Simulation summary

Ir2Pt2GeSi3 (Pm), +3% uniaxial strain along [100] by PBEsol => calculated electronic band gap 0.00 eV
trigonal BiAlPAs (P3m1) by PBE => volumetric mass density 4.995 g/cm3, average distance from each atom to its closest neighbor 2.537 Å, unit-cell parameter a 3.978 Å, lattice parameter c 8.293 Å, average distance from the Bi site to its 4 nearest neighbors 2.962 Å
rhombohedral NiPtF6 (R-3), -1.5% biaxial strain in the (0001) plane by PET-OMat-S (machine-learned potential) => energy relative to the unstrained structure 0.817 meV atom⁻¹, average of the two in-plane principal stresses (tension taken as positive) -0.721 GPa
tetragonal ordered KInI0.5Cl0.5Br (P4mm), on the lattice of Tl2In2IClBr2 by PBE0 => calculated electronic band gap 3.71 eV
HfO2 (P42/nmc), +1.6% uniaxial strain along [100], other dimensions held by B3LYP => calculated direct band gap 6.604 eV [experimental value: unstrained HfO2 (phase not stated): smallest direct gap 5.9 eV]
HgZn2S3 (P3m1), -0.5% biaxial strain in the (0001) plane by r2SCAN => calculated electronic band gap 0.72 eV
AuInTe2 (P3m1) by PBEsol (remark: doubtful) => ⟨vF⟩ 3.112 10⁵ m/s
monoclinic ordered In0.25Ga0.375Al0.375N (Pm), +1% biaxial strain in the (100) plane by LDA => effective mass of electrons 0.19 m_e
AsGaSe2Te (R3m) by PBE+D3(BJ) => mean atomic volume 23.6 Å^3/atom
cubic nickel (Fm-3m) by PBE => second-order elastic constant C12 157.0 GPa, second-order elastic constant C44 127.5 GPa, largest local spin magnetic moment μ_spin 0.643 μB, VRH Poisson's ratio 0.295, longitudinal sound speed in the polycrystalline material 5.981 km/s, transverse sound velocity vt of the polycrystalline aggregate 3.227 km/s [experimental value: C12 153 GPa (fcc), C44 124.7 GPa (fcc), ordered moment 0.62 μB (for Ni, neutron scattering), Poisson's ratio 0.31 (fcc), longitudinal speed of sound 5.81 km/s (298 K), transverse speed of sound 3.017 km/s (fcc, polycrystal)]
wurtzite ZnSe (P63mc) by PBE (remark: doubtful) => ε∞ (isotropic average) 7.214, zero-frequency electronic refractive index (directional average) 2.686 [experimental value: ZnSe (F-43m): electronic permittivity 6.1 (300 K); ZnSe (phase not stated): refractive index 2.39 (single crystal, at 10600 nm, cubic)]
monoclinic ordered SnS0.25Se0.25Te0.5 (Pm) by rev-vdW-DF2 => volumetric mass density 5.855 g/cm3, average distance from each atom to its closest neighbor 2.923 Å, unit-cell parameter a 4.465 Å, unit-cell parameter b 4.340 Å, lattice parameter c 12.31 Å, lattice parameter β (conventional cell) 91.02 deg